DFT results

| Crystal | Symmetry | Case | observed | Method | Remark | Result |
|---|---|---|---|---|---|---|
| AlP | P4_2/mnm, No. 136 | ε_biax = -3% in the (100) plane | - | PET-OMat-S+D3(BJ) (machine-learned potential) | - | total energy per atom referenced to zero strain 6.221 meV atom⁻¹; mean in-plane stress σ∥ (positive = tensile) -1.911 GPa |
| V6Mn4CoPd | I4/mmm | - | - | BLYP | doubtful | electronic density of states near the Fermi level (within about 0.4 eV) 1.213 states/eV per atom; spin polarisation of the electronic states near the Fermi level 9.01 %; largest atomic spin magnetic moment 1.219 μ_B |
| LaSc2LuO6 | P3m1, No. 156 | constrained to the LaY2LuO6 lattice | - | HSE06+BSE | - | real part of the complex refractive index at 589 nm with excitonic effects 2.140 |
| NaNCO | R3m | at 10 GPa | - | PBEsol | - | hole conductivity effective mass (directional harmonic mean) 1.814 m_0 |
| SrZrN2 | R-3m | - | - | revPBE0 | - | calculated minimum direct energy gap 2.471 eV |
| CaBeZn2O4 | I-42m | - | - | r2SCAN | doubtful: it relaxed to a cell whose proportions differ from the given one's by over 8% | lowest optical-branch frequency at the BZ center (negative for an imaginary mode) 148.6 1/cm |
| RbNaPtC2 | P3m1, No. 156 | - | - | TM | - | volume 22.7 Å³/atom |
| HfTiSi | P4/nmm, No. 129 | uniaxial [110] strain of +1.6% | - | MACE-MPA-0 (machine-learned potential) | - | volume 17.3 Å³/atom |
| VAu | P4/mmm | on the lattice of VPt | - | optB86b-vdW | - | ρλ perpendicular to the c-axis 4.731 10⁻¹⁶ Ω m²; (ρλ)_c 9.344 10⁻¹⁶ Ω m² |
| Ag4Al4S5O3 | P1 | - | - | PBEsol | - | static εr 10.2 |
| Ca2GeSe4 | Ama2, No. 40 | - | - | SevenNet-0 (machine-learned potential) | - | volume 27.1 Å³/atom |
| Ta2MoN3 | R32, No. 155 | uniaxial [0001] strain of -1% | - | rev-vdW-DF2 | - | volume 10.5 Å³/atom |
| In2Al2P3As | P-4m2 | - | - | HSE06 | - | formation energy -0.51 eV per atom |
| MnCo5P | P4/mmm | - | - | PET-OMat-S (machine-learned potential) | - | volume 10.8 Å³/atom |
| TaNSe | C2/m, No. 12 | - | - | HSE06 | - | calculated Eg 1.13 eV |
| SrTiO3 | P2_1/m, No. 11 | - | SrTiO3 (Pm-3m): volume 11.85 Å³/atom (diffraction) | r2SCAN | - | volume 16.4 Å³/atom |